DFT results

Compound  Space group  System  Functional  Phonon-limited resistivity at 300 K [μΩ cm]  experiment
AuCu3-type YIn3  -  (001) in-plane biaxial strain of -0.5%  PBEsol  12.4  unstrained YIn3 (Pm-3m): resistivity = 8 μΩ cm (single crystal, 295 K, four-wire resistance)
B20 PtAl  P213  at 1.5 GPa  PBEsol  24.2  PtAl (cubic chiral B20 (FeSi type), P213) at ambient pressure: resistivity = 51 μΩ cm (single crystal, 300 K, electrical transport)